With PET-OMAD-S (machine-learned potential), we obtain for PbSnSSe in R3m a lowest ω_opt(Γ) (< 0 if imaginary) of 40.60 1/cm. Calculations on the (11-20) surface plane of SnGe2SeTe2 in P3m1 (8.3 Å slab) with HSE yield an electron affinity of 3.93 eV. With PET-OMat-S (machine-learned potential), we obtain for Ti3ZrCrN5 in Cm an E_f of -1.47 eV per atom. Calculations on the (11-20) surface plane of In2NP in P3m1 (3.9 Å slab) with PW91 yield an ionization potential of 5.36 eV. Calculations on the point defect V_Se× (site 3 of 4) in WMo3Se8 in Pmm2 (supercell size: 24 atoms, reference: pure elements) with LDA (remark: doubtful: it includes the strain energy of another functional's geometry) yield a formation energy E_f of 3.23 eV. Calculations on the (100) surface plane of LuCoMnSi2 in I-4m2 (5.8 Å slab) with GGA-PBE yield a γ_surf of 2.06 J m-2. With r²SCAN, we obtain for the point defect V_Se× (next to 1 Ta and 2 W) in a sheet of TaWSe4 (supercell size: 36 atoms, reference: pure elements) a formation energy E_f of 3.06 eV. With GGA-PBE, we obtain for the (110) surface of zinc-blende AlP in F-43m (11.7 Å film) a γ_surf of 0.90 J m-2. Calculations on the (001) surface plane of WMo2Si6 in C222 (19.9 Å slab) with LDA (remark: doubtful: it includes the strain energy of another functional's geometry) yield a γ_surf of 2.26 J m-2. With LDA, we obtain for the point defect Sb_Te in MoSeTe in P-6m2 (1 out of 8) (remark: doubtful: it includes the strain energy of another functional's geometry) a substitutional energy of 1.04 eV. Calculations on CdAg in P4/mmm with PET-OMat-S (machine-learned potential) yield an atomic volume of 19.5 Å³ per atom. When CdAg (Pm-3m) is measured, the volume is 18.46 Å³/atom (diffraction). Calculations on the point defect Al_Ge in tantalum digermanide in P3212 (1 out of 18) with optB88-vdW yield a mean density of states in a window of roughly ±0.4 eV centred on EF of 0.314 states/eV per atom. Calculations on the (100) surface plane of SiGe5 in I-4m2 (8.0 Å layer with hydrogen surface passivation) with GGA-PBE yield an ionization potential of 4.42 eV. With r²SCAN, we obtain for the (11-20) surface of PdNi in P-6m2 (8.0 Å film) a mean density of states in a window of roughly ±0.2 eV centred on EF of 0.924 states/eV per atom, a spin polarization ratio near the Fermi energy of -70.75 % and a maximum local spin moment of 1.074 μB. Calculations on the (100) surface plane of CoNbO4 in C2/m (5.8 Å slab) with GGA-PBEsol yield an ionization potential of 7.01 eV. Calculations on wurtzite AlAs in P63mc with GGA-PBEsol yield an ε(0) of 11.5. When AlAs (F-43m) is measured, the static permittivity is 10.06 (300 K).